First-principles data

According to PBEsol, SnCuCaO4 (I4mm) (external pressure of 1.5 GPa) has a theoretical VBM–CBM gap of 0.0 eV.
At the LDA level, ordered Mg0.25Hg0.75O (Pm) shows a theoretical VBM–CBM gap of 0.0 eV.
According to HSE06@PBE, La3TaO7 (Cmmm) has a theoretical VBM–CBM gap of 5.3 eV. In the lab, La3TaO7 (orthorhombic weberite, Cmcm) shows a band gap of 4.6 eV.
At the WC+SOC level, ordered GaP0.5As0.5 (P3m1) ((0001)-plane biaxial strain: +1.5%) shows a theoretical VBM–CBM gap of 0.5 eV. When unstrained GaP0.5As0.5 (alloy, F-43m) is measured, the band gap is 2.0 eV (300 K).